* K1 La1 Se4 Si1 (space group P2₁): DFT-HSE06 calculated minimum direct band gap 3.22 eV
* B2 Mg1 O6 Zr1 (space group R3̄): DFT-HSE06 calculated minimum direct band gap 6.22 eV, density 3.91 g cm⁻³, energy relative to the most stable decomposition products 28 meV atom⁻¹
* Sr₅Ti₂N₆ (strontium titanium nitride) (space group C2/c): DFT-HSE06 calculated minimum direct band gap 2.67 eV, calculated fundamental gap including spin–orbit effects 2.66 eV
* AgMgGaTe₃ (silver magnesium gallium telluride) (space group Cc): DFT-HSE06 calculated minimum direct band gap 1.56 eV, calculated fundamental gap including spin–orbit effects 1.39 eV, density 5.07 g cm⁻³, energy relative to the most stable decomposition products 20 meV atom⁻¹
* Cd1 Ge1 In2 Sb4 (space group I4̄2m): DFT-HSE06 calculated minimum direct band gap 0.23 eV, calculated fundamental gap including spin–orbit effects 0.00 eV
* MgGa2H2F6 (space group P-3m1): DFT-HSE06 calculated minimum direct band gap 7.82 eV
* ScInTe3 (space group R3m): DFT-HSE06 calculated minimum direct band gap 1.30 eV, calculated fundamental gap including spin–orbit effects 0.94 eV, density 5.28 g cm⁻³, energy relative to the most stable decomposition products 12 meV atom⁻¹
* MgZn₄S₅ (magnesium zinc sulfide) (space group P3m1): DFT-HSE06 calculated minimum direct band gap 3.39 eV, density 3.61 g cm⁻³, energy relative to the most stable decomposition products 12 meV atom⁻¹
* ZnSc₂O₄ (zinc scandium oxide) (space group Fd3̄m): DFT-HSE06 calculated minimum direct band gap 4.89 eV
* Ba2 N8 Si5 (space group Pmn2₁): DFT-HSE06 calculated minimum direct band gap 4.13 eV [observed: optical gap = 4.43 eV (at an unstated temperature, by diffuse reflection, on a powder)]
* Al₂BiP (aluminum bismuth phosphide) (space group I4̄2d): HSE06+D3 calculated minimum direct band gap 1.41 eV, density 4.99 g cm⁻³, energy relative to the most stable decomposition products 83 meV atom⁻¹
* wurtzite-stannite Cu₂CdSiSe₄: DFT-HSE06 calculated minimum direct band gap 1.58 eV, calculated fundamental gap including spin–orbit effects 1.54 eV, density 5.32 g cm⁻³, energy relative to the most stable decomposition products -23 meV atom⁻¹
* CoGeS (space group P21/c): DFT-r2SCAN calculated minimum direct band gap 0.60 eV
* Al1 B2 Bi1 O6 (space group C2): PBE0 calculated minimum direct band gap 6.68 eV, density 4.09 g cm⁻³, energy relative to the most stable decomposition products 9 meV atom⁻¹
* Ag₃In₂GaSe₆ (silver indium gallium selenide) (space group C2): DFT-HSE06 calculated minimum direct band gap 1.09 eV, density 5.58 g cm⁻³, energy relative to the most stable decomposition products 2 meV atom⁻¹
* Ge1 I1 O6 Rb1 (space group P312): DFT-HSE06 calculated minimum direct band gap 4.86 eV, calculated fundamental gap including spin–orbit effects 4.75 eV, density 4.47 g cm⁻³, energy relative to the most stable decomposition products 16 meV atom⁻¹
* CdZnGe2As4 (space group I-4): HSE06+D3 calculated minimum direct band gap 0.96 eV, calculated fundamental gap including spin–orbit effects 0.87 eV, density 5.61 g cm⁻³, energy relative to the most stable decomposition products 8 meV atom⁻¹
* Ba₂Sn₃O₈ (barium tin oxide) (space group C2/m): DFT-HSE06 calculated minimum direct band gap 4.45 eV
* Ag2 Hg1 Se4 Si1 (space group Pmn2₁): r2SCANh calculated minimum direct band gap 1.00 eV, calculated fundamental gap including spin–orbit effects 0.99 eV, density 6.14 g cm⁻³, energy relative to the most stable decomposition products 1 meV atom⁻¹
* LaBiS3 (space group P21/m): DFT-HSE06 calculated minimum direct band gap 1.95 eV
* rhombohedral PbNb₂O₆ (space group R3m): DFT-HSE06 calculated minimum direct band gap 4.04 eV, calculated fundamental gap including spin–orbit effects 3.97 eV
* O6 Si2 W1 (space group C2/c): r2SCAN+U calculated minimum direct band gap 1.93 eV
* MgZn4O5 (space group Cm): DFT-HSE06 calculated minimum direct band gap 2.95 eV, density 5.10 g cm⁻³, energy relative to the most stable decomposition products 16 meV atom⁻¹ [observed: Zn0.8Mg0.2O (alloy, Fm-3m): smallest direct gap = 4.73 eV (film, abstract says band gap)]
* Ba2Hf7O16 (space group R-3): DFT-HSE06 calculated minimum direct band gap 5.93 eV
* CdZn₄O₅ (cadmium zinc oxide) (space group I4̄m2): DFT-HSE06 calculated minimum direct band gap 1.89 eV, calculated fundamental gap including spin–orbit effects 1.88 eV
* As1 P1 Si1 Zn1 (space group I2₁2₁2₁): DFT-HSE06 calculated minimum direct band gap 1.89 eV, density 4.07 g cm⁻³, energy relative to the most stable decomposition products 8 meV atom⁻¹
* O9 P2 Te2 (space group Cc): DFT-HSE06 calculated minimum direct band gap 5.17 eV [observed: band gap = 4.3 eV]
* Al2SeO6 (space group Pnnm): DFT-HSE06 calculated minimum direct band gap 5.08 eV, calculated fundamental gap including spin–orbit effects 5.09 eV, density 4.51 g cm⁻³, energy relative to the most stable decomposition products 53 meV atom⁻¹
* BiCrO₃ (bismuth chromium oxide) (space group C2/c): DFT-HSE06 calculated minimum direct band gap 3.10 eV
* anhydrite (CaSO₄): DFT-HSE06 calculated minimum direct band gap 8.70 eV
* K₂PdF₄ (potassium palladium fluoride) (space group C2/m): DFT-HSE06 calculated minimum direct band gap 4.34 eV
* βII-Li₂FeSiO₄: r2SCANh calculated minimum direct band gap 2.91 eV, density 3.31 g cm⁻³, energy relative to the most stable decomposition products -2 meV atom⁻¹